DFT results

crystal, symmetry, expt., functional, remark, result
SrVHO2, P4/mmm, ordered moment 1.56 μB (for V), r2SCAN, -, largest site-resolved magnetic moment 1.26 Bohr magnetons; saturation magnetisation μ_0M_s 0.00 T; FM stabilisation energy against the most favourable competing order -151 meV per magnetic atom
Sc2Hf5O13, #1, -, PBEsol, -, constant-volume pressure rise per kelvin at room temperature from DFT-PBEsol 5.51 MPa/K
Li2Ca3V2F12, #12, -, r²SCAN+U, -, ΔE_f -3.55 eV per atom
MgPt(CN)2, #15, -, PBEsol, -, cell volume per atom 13.9 Å³/atom
NaFe2VS4, #8, -, r²SCAN+rVV10, -, FM stabilisation energy against the most favourable competing order -61 meV per magnetic atom
Th2Mn3Fe, #5, -, r2SCAN, -, magnetization M 0.00 μ_B/atom
Rb3Co4F12, #123, -, r2SCAN, -, largest site-resolved magnetic moment 2.83 Bohr magnetons; saturation magnetisation μ_0M_s 0.00 T
Nd3Mg13, #160, -, PBE, 4f moments left out, magnetization M 0.00 μ_B/atom
BaPN2I, C2221, -, r²SCAN+rVV10, -, rigidity modulus 35 GPa; Young's modulus E 86 GPa
perovskite InCrO3, -, -, r2SCAN, -, cell volume per atom 10.5 Å³/atom
phenakite-type LiZnPO4, -, -, G₀W₀@r²SCAN, -, G0W0-corrected r2SCAN minimum direct band gap 7.75 eV; r2SCAN-based G0W0 direct–fundamental gap difference 0.00 eV
KMn5O10, #2, -, r²SCAN+U, -, cell volume per atom 14.9 Å³/atom
LiMnPdSi, #216, -, r2SCAN, -, density 6.04 g cm⁻³; energy relative to the most stable decomposition products 68 meV atom⁻¹; cohesion energy 3.85 eV per atom; DOS at the Fermi level 0.21 per eV per atom
Hf2TaN2, #160, -, r2SCAN, -, cell volume per atom 13.2 Å³/atom
ZnPH, Pmn21, -, r2SCAN, -, density 3.02 g cm⁻³; energy relative to the most stable decomposition products 64 meV atom⁻¹
CoSi2O5, #4, -, r²SCAN+U, -, magnetization M 0.00 μ_B/atom
As2TeSe2, P1, "As2TeSe2 (amorphous): optical gap 1.0 eV (298 K, glass; edge at 15% transmission, 0.178 cm thick (absorption about 8 cm-1), optical transmission)", r²SCAN+D4, -, theoretical bandgap 0.86 eV
Ca2AlSbO6, #225, -, PBE, -, cell volume per atom 11.6 Å³/atom
CaB2O4, #5, -, mBJ, -, theoretical difference between the lowest direct gap and the fundamental band gap in mBJ 0.08 eV
Pb6C24ClF11, P1, -, r²SCAN+rVV10, -, bulk modulus B_0 80 GPa
TaI2Br3, Pmmn, -, rev-vdW-DF2, -, cell volume per atom 40.3 Å³/atom
NaLiCo3S4, #156, -, r²SCAN+rVV10, -, largest site-resolved magnetic moment 2.28 Bohr magnetons; saturation magnetisation μ_0M_s 0.00 T; FM stabilisation energy against the most favourable competing order -131 meV per magnetic atom
RbCaAs, #187, -, r2SCAN, -, density 2.86 g cm⁻³; energy relative to the most stable decomposition products 261 meV atom⁻¹; cohesion energy 2.68 eV per atom
RbFe2P4, I4/mmm, -, r2SCAN, -, cell volume per atom 17.9 Å³/atom